Calculated properties

* In$_{2}$GaSb$_{3}$ in P3m1, no. 156: r²SCAN formation enthalpy -0.22 eV atom⁻¹
* Fe3AlC in Pm-3m, on the lattice of Ti3AlC: LDA DOS within ~0.2 eV of E$_{F}$ 1.098 states/eV per atom, degree of spin polarisation around E$_{F}$ -56.22 %, largest atomic spin magnetic moment 2.023 μ_B
* Sr2BiNbO6 in P4/mmm: MACE-MPA-0 (machine-learned potential) minimum optical phonon frequency ω$_{min}$ at the Γ point (imaginary modes negative) -174.9 cm⁻¹
* Ba2SrTi3O9 in Cmmm, +1% biaxial strain in the (001) plane: r²SCAN (remark: doubtful) directionally averaged hole effective mass (harmonic mean) 1.207 m_0
* Sn2VSe3Te3 in P3m1: PBE+D3(BJ) lattice constant a 3.829 Å, lattice constant c 18.11 Å, mass per unit volume 6.557 g cm⁻³, mean nearest-neighbour distance 2.739 Å
* fcc In: GGA-PBE DOS within ~0.2 eV of E$_{F}$ 0.485 states/eV per atom, ⟨v$_{F}$⟩ 13.66 10⁵ m/s, G$_{H}$ 3.06 GPa, Hill-averaged Young's modulus 8.91 GPa, elastic modulus C$_{11}$ 35.63 GPa, elastic modulus C$_{12}$ 34.73 GPa; vs measured: In (I4/mmm): Young's modulus = 10.8 GPa (annealed); In (face-centred tetragonal, I4/mmm): shear modulus = 3.73 GPa
* ZnIn2S4 in P63mc, -2% uniaxial strain along [1-100]: PBE+D3(BJ) (remark: without LO-TO splitting) top zone-centre optical mode 371 cm⁻¹
* Y$_{2}$CdS$_{4}$ in Fd$\bar{3}$m, no. 227, P = 1.5 GPa: HSE06@PBE calculated energy band gap 2.05 eV
* ordered Ge$_{0.5}$Si$_{0.5}$O$_{2}$ in C2, no. 5: GGA-PBE lattice constant a 5.032 Å, b 8.968 Å, lattice constant c 8.514 Å, mass per unit volume 2.848 g cm⁻³, mean nearest-neighbour distance 1.654 Å, β (conventional cell) 91.27 °
* alpha-Rh$_{2}$As: r²SCAN V/N 15.4 Å^3/atom
* cubic BaZrO3 in Pm-3m: PET-MAD-S 1.6+D3(BJ) (machine-learned potential) V/N 14.7 Å^3/atom; vs measured: volume = 14.73 Å³/atom (diffraction)
* GeVCSn in Pmm2, no. 25: GGA-PBE formation enthalpy 0.53 eV atom⁻¹